formula, space group, system, observed, theory, remark, result
MnFeAl2F10, C2/m, -, -, PBE, -, bulk modulus 96 GPa
Ni, Fm-3m, -, volume 10.94 Å³/atom (diffraction), RPBE, -, volume 11.2 Å³/atom
trigonal In2Ga2SSe3, P3m1, -, -, HSE06, -, calculated widest gap near the Fermi level 1.388 eV; calculated gap between filled and empty levels 1.388 eV
ThCr2Si2-type BaPd2As2(100) surface, -, 9.0 Å film, -, PW91, doubtful: it includes the strain energy of another functional's geometry, surface energy 0.71 J/m2